Simulation summary

Calculations on α-Bi2O2(SeO3) with PBE0 yield a calculated bandgap energy of 4.93 eV.

Calculations on chalcopyrite CuFeS2 with PBE+U yield a spin moment at the Fe site of 3.26 μB. In experiments on it, the ordered moment is 3.85 μB (chalcopyrite, tetragonal, for Fe, powder neutron diffraction).